Computed values

Formula; Space group; Case; Functional; Result; observed
cuprite-type argentous oxide; -; P = 3 GPa; DFT-PBEsol; V/N 16.8 Å^3/atom; Ag2O (Pn-3m) at ambient pressure: volume 17.50 Å³/atom (diffraction)
Lu; P63/mmc; -2% uniaxial strain along [0001]; DFT-PBEsol; resistivity ρ at 300 K 34.7 μΩ cm; unstrained Lu (hcp, P63/mmc): resistivity 58.2 μΩ cm (298 K)